Calculated properties

DFT (LDA) run on Al4Mg4SiZn in Pmma, 2:2 superlattice (remark: doubtful: it includes the strain energy of another functional's geometry) finished: formation energy = 0.10 eV per atom
DFT (r2SCAN) run on Ir2Sb2ScTa in Pmn21 finished: electron effective mass = 0.60 electron masses
N12 run on CoHf2Pt in P21/m (remark: doubtful: it includes the strain energy of another functional's geometry) finished: formation energy = -0.76 eV per atom
hybrid DFT (HSE06) run on Br4CuIn in I-4 finished: lattice constant a = 6.165 Å, lattice constant c = 11.10 Å, density = 3.920 g/cm³, mean distance to the nearest neighbour = 2.489 Å, mean distance from In to its 4 nearest neighbours = 2.533 Å
DFT (r2SCAN) run on AgIn3La in I4mm finished: formation energy = -0.47 eV per atom
DFT (r2SCAN) run on FMgPSr in P4/nmm finished: volume = 19.8 Å³ per atom
hybrid DFT (HSE06) run on AgAl in P-6m2, 1:1 superlattice finished: density of states within about 0.4 eV of the Fermi level = 0.210 states/eV per atom, shear modulus (Hill average) = 38.40 GPa, Young's modulus (Hill average) = 101.4 GPa, Poisson's ratio (Hill average) = 0.320, longitudinal speed of sound in a polycrystal = 4.653 km/s, transverse speed of sound in a polycrystal = 2.393 km/s
DFT (r2SCAN) run on rock-salt CaO finished: volume = 13.9 Å³ per atom; vs observed: volume = 13.97 Å³/atom (293 K, diffraction)
DFT (r2SCAN) run on Au3GaLa4 in Pmm2 finished: formation energy = -0.82 eV per atom
HISS run on CoCu2 in Cmcm finished: density of states within about 0.4 eV of the Fermi level = 0.260 states/eV per atom, spin polarisation near the Fermi level = -18.85 %, largest spin moment on one atom = 1.976 μB
hybrid DFT (HSE06) run on As4HgMg4Zn in P3m1, 1:1 superlattice finished: median energy of the optical transitions = 3.993 eV
PET-OMat-S (machine-learned potential) run on Al2PtRh2Ti2 in P21/m, 2:2 superlattice finished: shear modulus (Hill average) = 64.35 GPa, Young's modulus (Hill average) = 169.5 GPa, Poisson's ratio (Hill average) = 0.317, longitudinal speed of sound in a polycrystal = 5.392 km/s, transverse speed of sound in a polycrystal = 2.789 km/s, elastic Debye temperature = 370.5 K